Relaxed structures from a DFT study of Zn on Pb's site in PbSe (Fm-3m)

They can include metastable forms and reference structures, such as a clean host or a free molecule. Learned potentials proposed many of the starting structures, and made any amorphous part.

A periodic cell (Pb26Se27Zn), relaxed in r2SCAN+rVV10:
54
Lattice="9.2109 0 -9.2109 0 9.2109 -9.2109 9.2109 9.2109 0" pbc="T T T"
Pb 12.293 12.276 -18.369
Pb 15.444 15.434 -18.38
Se 9.201 9.202 -15.48
Pb 6.197 9.217 -15.352
Pb 9.274 12.275 -15.358
Se 12.233 12.278 -15.404
Se 15.308 15.341 -15.43
Pb 12.341 15.363 -15.303
Se 6.063 9.2 -12.365
Se 9.147 12.263 -12.357
Se 9.145 6.124 -12.335
Pb 9.239 9.222 -12.311
Se 12.228 9.2 -12.327
Se 15.284 12.26 -12.35
Se 12.206 15.341 -12.329
Pb 6.193 6.155 -12.24
Pb 12.33 6.151 -12.224
Pb 3.089 9.218 -12.244
Pb 6.196 12.282 -12.236
Pb 12.326 12.284 -12.226
Pb 9.26 15.434 -12.192
Se 9.153 2.363 -9.275
Se 6.091 6.126 -9.283
Se 12.177 6.142 -9.258
Se 9.107 9.261 -9.322
Se 6.072 12.261 -9.28
Se 12.183 12.264 -9.255
Se 9.156 15.998 -9.268
Pb 6.247 2.994 -9.17
Pb 3.108 6.158 -9.158
Pb 9.245 6.327 -9.181
Se 2.955 9.202 -9.233
Pb 6.119 9.221 -9.195
Pb 12.33 9.218 -9.158
Se 15.211 9.203 -9.248
Pb 9.255 12.241 -9.172
Zn 0.481 9.186 -8.758
Se 6.094 3.058 -6.219
Se 3.02 6.13 -6.194
Se 9.168 6.143 -6.25
Se 6.099 9.201 -6.199
Se 12.251 9.203 -6.173
Se 9.169 12.265 -6.242
Pb 3.128 3.076 -6.091
Pb 0.062 6.161 -6.114
Pb 6.207 6.152 -6.098
Pb 3.167 9.219 -6.053
Pb 9.27 9.218 -6.087
Pb 6.205 12.283 -6.101
Se 9.182 9.204 -3.208
Se 2.996 3.059 -3.119
Se 6.076 6.136 -3.135
Pb 0.049 2.998 -2.973
Pb 6.224 9.218 -3

A periodic cell (Pb26Se27Zn, charge +2), relaxed in r2SCAN+rVV10:
54
Lattice="9.2109 0 -9.2109 0 9.2109 -9.2109 9.2109 9.2109 0" pbc="T T T"
Se 8.985 9.154 -15.65
Se 12.231 12.251 -15.365
Pb 15.315 12.339 -15.303
Se 15.292 15.336 -15.345
Pb 5.949 9.226 -15.121
Pb 9.204 3.154 -12.348
Pb 12.261 6.131 -12.27
Se 9.168 6.181 -12.326
Pb 9.133 9.216 -12.251
Se 12.227 9.211 -12.272
Se 9.173 12.247 -12.336
Pb 12.257 12.303 -12.276
Se 15.317 12.261 -12.278
Se 12.247 15.359 -12.303
Se 6.1 9.206 -12.174
Pb 9.207 15.328 -12.243
Pb 15.317 15.286 -12.25
Se 9.287 3.046 -9.294
Se 9.148 9.11 -9.269
Pb 12.094 9.209 -9.261
Se 9.247 15.158 -9.25
Pb 6.215 3.086 -9.156
Pb 12.319 3.165 -9.215
Se 6.139 6.021 -9.2
Pb 9.255 6.074 -9.248
Se 12.274 6.179 -9.22
Se 2.787 9.241 -9.218
Pb 6.043 9.249 -9.226
Se 6.155 12.32 -9.199
Pb 9.265 12.324 -9.247
Se 12.299 12.255 -9.224
Pb 12.236 15.306 -9.222
Pb 6.298 15.305 -9.136
Se 16.895 9.082 -8.454
Pb 9.198 3.13 -6.167
Se 9.154 6.133 -6.176
Se 3.017 6.156 -6.157
Pb 3.015 9.214 -6.199
Se 9.158 12.212 -6.185
Pb 9.198 15.262 -6.198
Se 6.087 3.05 -6.127
Pb 3.044 3.108 -6.142
Pb 6.116 6.085 -6.09
Pb 12.241 6.111 -6.144
Se 6.022 9.195 -6.064
Pb 9.199 9.211 -6.138
Se 12.171 9.205 -6.148
Pb 6.047 9.217 -3.177
Se 3.04 3.051 -3.094
Se 6.109 6.151 -3.06
Pb 12.203 9.203 -3.098
Pb 6.113 3.143 -3.046
Se 9.181 9.238 -2.933
Zn 0.429 0.601 -0.571

A periodic cell (Pb26Se27Zn), relaxed in r2SCAN+rVV10:
54
Lattice="9.2109 0 -9.2109 0 9.2109 -9.2109 9.2109 9.2109 0" pbc="T T T"
Pb 12.363 12.338 -18.389
Zn 9.834 9.83 -17.793
Se 9.172 9.196 -15.577
Pb 6.177 9.199 -15.358
Se 12.212 12.245 -15.409
Se 15.287 15.311 -15.415
Pb 9.238 12.336 -15.265
Pb 12.324 15.342 -15.303
Se 9.142 6.085 -12.358
Se 6.058 9.169 -12.353
Se 12.204 9.174 -12.315
Se 9.143 12.237 -12.323
Se 15.287 12.229 -12.336
Se 12.207 15.31 -12.335
Pb 6.181 6.115 -12.238
Pb 12.313 6.138 -12.231
Pb 3.061 9.198 -12.24
Pb 9.211 9.177 -12.237
Pb 6.174 12.261 -12.242
Pb 12.323 12.265 -12.239
Pb 9.249 15.366 -12.188
Se 9.144 2.811 -9.269
Se 6.054 6.085 -9.268
Se 12.196 6.123 -9.26
Se 9.092 9.076 -9.314
Se 6.089 12.234 -9.268
Se 12.222 12.267 -9.265
Se 9.144 15.274 -9.267
Pb 6.168 3.012 -9.16
Pb 3.06 6.132 -9.158
Pb 9.237 6.14 -9.178
Se 2.838 9.195 -9.239
Pb 6.175 9.18 -9.204
Pb 12.357 9.207 -9.166
Se 15.287 9.172 -9.245
Pb 9.254 12.343 -9.158
Pb 6.225 15.364 -9.168
Se 6.074 3.032 -6.195
Se 3.012 6.095 -6.187
Se 9.149 6.124 -6.21
Se 6.095 9.176 -6.205
Se 12.233 9.179 -6.176
Se 9.145 12.268 -6.187
Pb 3.112 3.057 -6.094
Pb 0.048 6.134 -6.148
Pb 6.183 6.139 -6.103
Pb 9.249 9.207 -6.052
Pb 6.176 12.267 -6.093
Pb 3.164 9.184 -6.039
Se 3.005 3.032 -3.126
Se 6.072 6.102 -3.128
Se 9.165 9.172 -3.123
Pb 0.047 3.011 -3.037
Pb 6.229 9.191 -2.98

A periodic cell (Pb63Se64Zn), relaxed in r2SCAN+rVV10:
128
Lattice="-12.2813 0 12.2813 0 12.2813 12.2813 -12.2813 12.2813 0" pbc="T T T"
Pb -2.972 3.005 0.06
Pb -9.184 9.247 0.063
Se -12.225 12.295 3.008
Pb -6.085 3.083 3.125
Se -3.021 3.081 3.118
Pb -9.153 6.153 3.129
Se -6.093 6.154 3.118
Pb -12.219 9.248 3.098
Se -9.162 9.222 3.119
Pb -15.288 12.294 3.086
Pb -9.157 3.083 6.196
Se -6.092 3.081 6.19
Pb -12.226 6.148 6.205
Se -9.164 6.154 6.19
Pb -6.087 6.151 6.195
Se -3.021 6.154 6.188
Pb -15.297 9.226 6.194
Se -12.236 9.226 6.169
Pb -9.157 9.221 6.199
Se -6.093 9.223 6.189
Pb -18.364 12.293 6.199
Se -15.307 12.295 6.174
Pb -12.217 12.295 6.236
Se -9.162 12.294 6.197
Pb -15.297 15.362 6.194
Se -12.236 15.364 6.168
Pb -12.231 9.208 9.242
Se -12.246 12.297 9.218
Se -6.094 12.295 9.247
Pb -12.232 15.385 9.238
Pb -12.222 3.006 9.31
Se -9.164 3.08 9.261
Se -12.235 6.141 9.266
Pb -15.296 6.151 9.267
Pb -9.16 6.151 9.263
Se -6.094 6.154 9.261
Pb -18.369 9.226 9.266
Se -15.31 9.222 9.253
Se -9.165 9.222 9.26
Pb -6.085 9.228 9.269
Se -3.023 9.225 9.259
Pb -21.477 12.293 9.274
Se -18.39 12.295 9.256
Pb -15.306 12.295 9.257
Pb -9.148 12.295 9.278
Pb -18.369 15.362 9.266
Se -15.31 15.368 9.253
Se -9.166 15.367 9.261
Pb -15.296 18.439 9.267
Se -12.236 18.45 9.267
Se -12.236 2.502 12.329
Pb -18.358 6.148 12.337
Se -15.298 6.14 12.329
Pb -12.225 6.221 12.338
Se -9.185 6.156 12.329
Se -18.395 9.226 12.327
Pb -15.322 9.208 12.332
Se -12.239 9.16 12.325
Pb -9.127 9.226 12.335
Se -6.086 9.221 12.33
Se -21.555 12.295 12.338
Pb -18.327 12.295 12.347
Se -15.346 12.296 12.318
Pb -12.213 12.299 12.349
Se -9.234 12.296 12.325
Pb -6.037 12.296 12.337
Se -3.095 12.295 12.328
Pb -21.467 15.341 12.344
Se -18.395 15.364 12.327
Pb -15.325 15.385 12.331
Se -12.24 15.432 12.323
Pb -9.126 15.366 12.335
Se -6.085 15.37 12.329
Pb -18.359 18.442 12.337
Se -15.297 18.449 12.328
Pb -12.224 18.376 12.339
Se -9.184 18.435 12.329
Pb -15.253 21.584 12.342
Se -12.236 22.08 12.327
Zn -24.059 12.29 12.785
Se -12.239 12.295 15.329
Pb -15.3 6.151 15.403
Se -12.235 6.156 15.38
Pb -18.364 9.221 15.406
Se -15.303 9.222 15.398
Pb -12.229 9.226 15.436
Se -9.168 9.228 15.395
Pb -21.398 12.292 15.447
Se -18.366 12.294 15.401
Pb -15.286 12.294 15.415
Pb -9.152 12.295 15.411
Se -6.095 12.294 15.402
Pb -24.501 15.341 15.378
Se -21.444 15.365 15.4
Pb -18.365 15.366 15.405
Se -15.303 15.367 15.398
Pb -12.228 15.366 15.437
Se -9.168 15.361 15.395
Pb -21.434 18.435 15.411
Se -18.373 18.434 15.4
Pb -15.3 18.439 15.402
Se -12.235 18.435 15.38
Pb -18.366 21.505 15.407
Se -15.302 21.509 15.4
Pb -15.294 9.228 18.478
Se -12.234 9.221 18.477
Pb -18.352 12.294 18.492
Se -15.316 12.295 18.469
Pb -12.226 12.296 18.526
Se -9.161 12.294 18.468
Pb -21.439 15.366 18.479
Se -18.374 15.365 18.47
Pb -15.293 15.36 18.479
Se -12.234 15.37 18.477
Pb -24.507 18.442 18.486
Se -21.445 18.434 18.471
Pb -18.368 18.436 18.477
Se -15.302 18.435 18.469
Pb -21.438 21.505 18.478
Se -18.373 21.507 18.472
Se -12.235 12.295 21.469
Se -15.304 15.366 21.54
Pb -21.442 18.439 21.544
Se -18.375 18.435 21.543
Se -21.445 21.508 21.543
Pb -15.266 12.295 21.578
Pb -18.365 15.361 21.551
Pb -24.502 21.584 21.59

A periodic cell (Pb63Se64Zn), relaxed in r2SCAN+rVV10:
128
Lattice="-12.2813 0 12.2813 0 12.2813 12.2813 -12.2813 12.2813 0" pbc="T T T"
Pb -3.038 3.012 0.046
Pb -6.103 6.144 0.041
Pb -9.229 9.213 0.042
Se -12.255 12.285 2.896
Pb -6.104 3.076 3.115
Se -3.039 3.07 3.107
Pb -9.171 6.138 3.11
Se -6.108 6.141 3.108
Pb -12.238 9.213 3.051
Se -9.18 9.208 3.101
Pb -15.311 12.287 3.052
Pb -9.121 12.274 3.16
Pb -12.251 15.408 3.166
Se -15.318 12.283 6.148
Pb -9.165 3.076 6.176
Se -6.104 3.074 6.176
Pb -12.239 6.144 6.177
Se -9.173 6.141 6.173
Pb -6.098 6.146 6.183
Se -3.032 6.141 6.174
Pb -15.306 9.217 6.171
Se -12.246 9.215 6.151
Pb -9.174 9.208 6.182
Se -6.105 9.215 6.175
Pb -18.375 12.285 6.186
Pb -12.244 12.29 6.233
Se -9.183 12.284 6.171
Pb -15.316 15.351 6.186
Se -12.243 15.352 6.182
Pb -12.234 3.011 9.242
Se -9.173 3.07 9.241
Se -12.246 6.114 9.24
Pb -9.177 6.146 9.241
Se -6.107 6.141 9.248
Se -15.327 9.202 9.234
Pb -12.248 9.186 9.218
Se -9.179 9.208 9.24
Se -3.041 9.206 9.239
Se -18.414 12.282 9.243
Pb -15.333 12.276 9.228
Se -12.251 12.272 9.163
Se -6.105 12.282 9.238
Pb -18.375 15.351 9.245
Se -15.318 15.351 9.243
Se -9.176 15.351 9.247
Se -12.247 18.422 9.233
Pb -15.305 6.131 9.256
Pb -18.39 9.217 9.255
Pb -6.095 9.217 9.254
Pb -21.509 12.287 9.251
Pb -9.149 12.281 9.268
Pb -2.985 12.28 9.295
Pb -6.095 15.35 9.255
Pb -12.241 15.373 9.264
Pb -15.308 18.429 9.253
Pb -9.175 18.427 9.252
Se -12.25 2.889 12.312
Se -15.323 6.115 12.316
Se -9.183 6.145 12.316
Pb -12.241 6.201 12.321
Se -18.41 9.214 12.315
Pb -15.343 9.186 12.313
Se -12.265 9.153 12.297
Pb -9.156 9.234 12.315
Se -6.111 9.208 12.316
Se -21.665 12.285 12.308
Pb -18.329 12.291 12.318
Se -15.399 12.273 12.311
Pb -12.232 12.297 12.331
Se -9.235 12.277 12.3
Pb -6.028 12.279 12.324
Se -3.058 12.279 12.307
Se -12.25 15.303 12.311
Pb -9.175 15.349 12.319
Pb -21.396 15.409 12.31
Se -18.38 15.352 12.318
Pb -15.298 15.373 12.32
Se -6.111 15.351 12.319
Pb -18.363 18.448 12.323
Se -15.329 18.422 12.315
Se -9.18 18.42 12.316
Pb -12.249 18.495 12.313
Pb -15.272 21.535 12.32
Se -12.255 21.481 12.307
Zn -23.917 12.909 12.926
Se -12.262 12.277 15.327
Pb -15.321 6.146 15.384
Se -12.246 6.145 15.38
Pb -18.379 9.208 15.387
Se -15.322 9.207 15.383
Pb -12.247 9.233 15.406
Se -9.182 9.214 15.379
Se -18.392 12.283 15.378
Pb -15.294 12.281 15.412
Pb -9.173 12.281 15.389
Se -6.118 12.284 15.381
Pb -12.242 15.349 15.386
Se -9.182 15.346 15.379
Se -21.462 15.35 15.381
Pb -18.376 15.364 15.402
Se -15.315 15.351 15.386
Pb -21.443 18.429 15.4
Se -18.386 18.424 15.39
Pb -15.309 18.427 15.386
Se -12.246 18.42 15.383
Pb -18.38 21.496 15.389
Se -15.317 21.492 15.381
Se -9.181 12.284 18.443
Pb -15.307 9.218 18.466
Se -12.246 9.208 18.451
Pb -18.358 12.286 18.485
Se -15.323 12.283 18.457
Pb -12.237 12.279 18.534
Pb -21.44 15.364 18.467
Se -18.382 15.355 18.46
Pb -15.306 15.35 18.466
Se -12.242 15.352 18.451
Pb -24.52 18.448 18.48
Se -21.453 18.424 18.457
Pb -18.378 18.427 18.464
Se -15.313 18.422 18.454
Pb -21.453 21.496 18.463
Se -18.388 21.495 18.455
Se -12.256 12.279 21.505
Se -15.314 15.349 21.528
Se -18.389 18.421 21.53
Se -21.462 21.492 21.526
Pb -24.523 21.535 21.571

A periodic cell (Pb26Se27Zn), relaxed in HSE06:
54
Lattice="9.2109 0 -9.2109 0 9.2109 -9.2109 9.2109 9.2109 0" pbc="T T T"
Pb 12.293 12.27 -18.369
Pb 15.445 15.452 -18.378
Se 9.2 9.2 -15.476
Pb 6.197 9.219 -15.357
Pb 9.276 12.269 -15.351
Se 12.231 12.274 -15.408
Se 15.31 15.343 -15.432
Pb 12.343 15.364 -15.297
Se 6.068 9.198 -12.362
Se 9.147 12.266 -12.356
Se 15.286 12.258 -12.352
Se 9.146 6.125 -12.338
Pb 9.243 9.228 -12.302
Se 12.228 9.2 -12.331
Se 12.205 15.342 -12.326
Pb 6.194 6.151 -12.236
Pb 12.332 6.153 -12.228
Pb 3.081 9.218 -12.24
Pb 6.198 12.282 -12.236
Pb 12.326 12.283 -12.23
Pb 9.267 15.449 -12.194
Se 9.152 2.403 -9.276
Se 6.088 6.124 -9.277
Se 12.177 6.14 -9.261
Se 15.199 9.201 -9.254
Se 9.106 9.257 -9.323
Se 6.071 12.265 -9.279
Se 12.183 12.269 -9.26
Se 9.154 15.969 -9.276
Pb 6.249 2.977 -9.167
Pb 3.108 6.163 -9.157
Pb 9.251 6.325 -9.176
Se 2.952 9.199 -9.224
Pb 6.132 9.225 -9.191
Pb 12.347 9.221 -9.159
Pb 9.262 12.227 -9.168
Zn 0.451 9.19 -8.773
Se 6.098 3.056 -6.221
Se 3.02 6.132 -6.197
Se 9.162 6.14 -6.249
Se 6.096 9.198 -6.196
Se 12.254 9.202 -6.174
Se 9.165 12.271 -6.243
Pb 3.134 3.075 -6.087
Pb 0.067 6.166 -6.114
Pb 6.203 6.151 -6.099
Pb 3.167 9.219 -6.05
Pb 9.273 9.221 -6.082
Pb 6.201 12.283 -6.102
Se 9.17 9.2 -3.223
Se 2.996 3.057 -3.117
Se 6.078 6.135 -3.139
Pb 0.055 2.981 -2.971
Pb 6.223 9.219 -2.995

A periodic cell (Pb26Se27Zn, charge +2), relaxed in HSE06:
54
Lattice="9.2109 0 -9.2109 0 9.2109 -9.2109 9.2109 9.2109 0" pbc="T T T"
Se 8.958 9.15 -15.661
Se 12.227 12.249 -15.368
Pb 15.314 12.347 -15.298
Se 15.291 15.34 -15.349
Pb 5.959 9.23 -15.099
Pb 9.21 3.156 -12.341
Pb 12.265 6.128 -12.27
Se 9.168 6.179 -12.332
Se 12.227 9.208 -12.27
Se 9.172 12.248 -12.338
Pb 12.256 12.303 -12.277
Se 15.315 12.26 -12.275
Se 12.242 15.361 -12.304
Se 6.093 9.205 -12.158
Pb 9.134 9.214 -12.223
Pb 9.212 15.324 -12.241
Pb 15.322 15.277 -12.238
Se 9.281 3.048 -9.298
Se 9.152 9.108 -9.267
Pb 12.067 9.207 -9.266
Se 9.245 15.145 -9.252
Pb 12.309 3.169 -9.217
Se 6.135 6.03 -9.203
Pb 9.255 6.076 -9.244
Se 12.27 6.176 -9.225
Se 2.823 9.242 -9.227
Pb 6.066 9.261 -9.235
Se 6.149 12.3 -9.202
Pb 9.265 12.329 -9.245
Se 12.3 12.253 -9.228
Pb 12.243 15.3 -9.219
Pb 6.223 3.132 -9.149
Pb 6.314 15.272 -9.123
Se 16.882 9.081 -8.442
Pb 9.196 3.139 -6.169
Se 9.149 6.133 -6.18
Se 3.01 6.159 -6.163
Pb 3.026 9.217 -6.201
Se 9.154 12.213 -6.183
Pb 9.198 15.259 -6.194
Se 6.08 3.043 -6.13
Pb 3.043 3.113 -6.139
Pb 6.119 6.078 -6.088
Pb 12.243 6.104 -6.142
Se 6.021 9.194 -6.07
Pb 9.21 9.219 -6.144
Se 12.174 9.203 -6.136
Pb 6.042 9.221 -3.212
Se 3.039 3.05 -3.098
Se 6.108 6.152 -3.057
Pb 12.191 9.208 -3.093
Pb 6.114 3.153 -3.042
Se 9.185 9.238 -2.965
Zn 0.435 0.593 -0.577

A periodic cell (Pb26Se27Zn), relaxed in DD-RSH-CAM:
54
Lattice="9.2109 0 -9.2109 0 9.2109 -9.2109 9.2109 9.2109 0" pbc="T T T"
Pb 12.29 12.275 -18.372
Pb 15.442 15.44 -18.381
Se 9.202 9.201 -15.463
Pb 6.196 9.219 -15.356
Pb 9.273 12.274 -15.354
Se 12.233 12.275 -15.406
Se 15.312 15.344 -15.43
Pb 12.341 15.363 -15.299
Se 6.069 9.199 -12.361
Se 9.149 12.264 -12.355
Se 15.287 12.258 -12.35
Se 9.149 6.127 -12.337
Pb 9.24 9.227 -12.299
Se 12.231 9.2 -12.328
Se 12.207 15.342 -12.325
Pb 6.191 6.149 -12.238
Pb 12.33 6.152 -12.229
Pb 3.082 9.218 -12.241
Pb 6.196 12.283 -12.238
Pb 12.324 12.283 -12.231
Pb 9.264 15.437 -12.198
Se 9.15 2.44 -9.277
Se 6.089 6.127 -9.275
Se 12.18 6.143 -9.258
Se 15.21 9.201 -9.251
Se 9.113 9.258 -9.317
Se 6.071 12.263 -9.276
Se 12.187 12.266 -9.257
Se 9.153 15.932 -9.277
Pb 6.244 2.988 -9.17
Pb 3.105 6.158 -9.16
Pb 9.247 6.305 -9.18
Se 2.965 9.199 -9.223
Pb 6.135 9.223 -9.194
Pb 12.341 9.221 -9.161
Pb 9.258 12.25 -9.172
Zn 0.433 9.19 -8.791
Se 6.1 3.056 -6.219
Se 3.023 6.133 -6.195
Se 9.165 6.143 -6.246
Se 6.1 9.199 -6.193
Se 12.255 9.203 -6.173
Se 9.168 12.268 -6.24
Pb 3.132 3.075 -6.088
Pb 6.201 6.15 -6.101
Pb 0.064 6.161 -6.118
Pb 3.167 9.218 -6.05
Pb 9.272 9.22 -6.088
Pb 6.199 12.283 -6.104
Se 9.173 9.2 -3.212
Se 2.998 3.057 -3.115
Se 6.08 6.136 -3.138
Pb 0.052 2.992 -2.975
Pb 6.22 9.218 -2.998

A periodic cell (Pb26Se27Zn, charge +2), relaxed in DD-RSH-CAM with forces of up to 0.11 eV/Å left:
54
Lattice="9.2109 0 -9.2109 0 9.2109 -9.2109 9.2109 9.2109 0" pbc="T T T"
Se 8.958 9.152 -15.677
Pb 12.23 9.215 -15.405
Se 12.227 12.248 -15.367
Pb 15.315 12.343 -15.301
Se 15.29 15.34 -15.347
Pb 5.953 9.228 -15.099
Pb 9.207 3.155 -12.342
Pb 12.265 6.126 -12.269
Se 9.168 6.181 -12.333
Se 12.23 9.208 -12.27
Se 9.173 12.249 -12.336
Pb 12.256 12.303 -12.276
Se 15.315 12.26 -12.275
Se 12.243 15.362 -12.305
Se 6.095 9.205 -12.15
Pb 9.136 9.216 -12.246
Pb 9.21 15.326 -12.243
Pb 15.322 15.281 -12.238
Se 9.279 3.053 -9.294
Se 9.162 9.116 -9.277
Pb 12.088 9.209 -9.264
Se 9.246 15.159 -9.253
Pb 12.314 3.167 -9.217
Se 6.136 6.025 -9.202
Pb 9.251 6.08 -9.243
Se 12.272 6.175 -9.224
Se 2.856 9.237 -9.222
Pb 6.067 9.256 -9.226
Se 6.152 12.307 -9.201
Pb 9.262 12.329 -9.244
Se 12.3 12.255 -9.227
Pb 12.247 15.303 -9.22
Pb 6.222 3.11 -9.149
Pb 6.308 15.291 -9.126
Se 16.84 9.076 -8.437
Pb 9.194 3.136 -6.169
Se 9.15 6.135 -6.18
Se 3.01 6.161 -6.161
Se 9.154 12.212 -6.184
Pb 9.194 15.26 -6.197
Se 6.081 3.044 -6.129
Pb 3.042 3.111 -6.141
Pb 6.118 6.081 -6.091
Pb 12.244 6.106 -6.143
Se 6.017 9.195 -6.062
Pb 9.2 9.217 -6.149
Se 12.172 9.204 -6.136
Pb 6.044 9.219 -3.193
Se 3.039 3.047 -3.098
Se 6.108 6.151 -3.058
Pb 12.197 9.206 -3.094
Pb 6.115 3.147 -3.04
Se 9.185 9.235 -2.981
Zn 0.435 0.575 -0.565
